First-principles data

Compound, Space group, System, Theory, Remark, Result, measured
WMoO4, P-6m2, -2% biaxial strain in the (0001) plane, GW (G0W0@PBE), -, theoretical band gap 1.59 eV, -
monoclinic Sr2PtSO6, C2/m, -, SevenNet-l3i5 (machine-learned potential), -, bulk modulus 73 GPa, -
MoSe2, -, "isolated sheet, uniaxial strain of +1% parallel to the shortest primitive vector", PET-MAD-S 1.6 (machine-learned potential), -, lowest optical phonon at the zone centre (negative if imaginary) 154.1 cm⁻¹, -
orthorhombic AuAg2Sn, Ama2, -, SevenNet-l3i5 (machine-learned potential), -, shear modulus (Hill average) 6.22 GPa; Young's modulus (Hill average) 18.13 GPa; Poisson's ratio (Hill average) 0.456; longitudinal speed of sound in a polycrystal 2.627 km/s; transverse speed of sound in a polycrystal 0.744 km/s; elastic Debye temperature 93.66 K, -
monoclinic ordered NiGe0.25Si0.75, Pm, -, revPBE, -, formation energy -0.39 eV/atom, -
monoclinic CuInF4, C2/m, (001)-plane biaxial strain: -0.8%, GGA-PBEsol, -, "energy relative to the unstrained cell 0.640 meV/atom; mean in-plane stress, positive in tension -0.426 GPa", -
trigonal ordered In0.75Al0.25P, P3m1, -, HSEsol, -, theoretical smallest direct gap 1.880 eV, "In0.75Al0.25P (alloy, P63mc): band gap = 2.05 eV (nanostructure, 300 K, cathodoluminescence)"
trigonal ordered Sn0.25Si0.75O2, P3, -, revPBE, -, theoretical smallest direct gap 3.674 eV, -
orthorhombic HfSnO4, Cmmm, -, GGA-PBE, -, theoretical smallest direct gap 2.148 eV, -
cubic ordered InSb0.25P0.75, P-43m, with the lattice vectors of In4SbAs3, r²SCAN+D3(BJ)-ATM, -, longitudinal speed of sound in a polycrystal 4.141 km/s; transverse speed of sound in a polycrystal 2.459 km/s; elastic Debye temperature 261.6 K, -
rhombohedral ordered In0.5Al0.5N, R3m, -0.8% uniaxial deformation along [0001], revTPSS, -, "hole mass (harmonic mean over directions) 0.259 m_e; energy relative to the unstrained cell 1.024 meV/atom; uniaxial stress, positive in tension -2.392 GPa", -
CuZr, Cm, +1% biaxial strain in the (010) plane, EAM (force field), doubtful: it relaxed to a cell whose proportions differ from the given one's by over 8%, volume 18.4 Å³/atom, -
CsSb2Se4, P-1, +3% biaxial strain in the (001) plane, MACE-MPA-0+D3(BJ) (machine-learned potential), -, volume 31.5 Å³/atom, -
tetragonal K3Ca2Cl7, I4/mmm, -, revPBE+D3(BJ), -, volume 31.2 Å³/atom, -
trigonal RuZrMo4N6, P3m1, -1% uniaxial deformation along [1-100], PBE+rVV10L, -, density of states within about 0.4 eV of the Fermi level 0.547 states/eV per atom, -
CdI2-type CoBr2, -, with the lattice vectors of FeBr2, LDA, -, theoretical band gap 0.00 eV, "CoBr2 (P-3m1): band gap = 3.0 eV (film, 1 layer, scanning tunnelling spectroscopy)"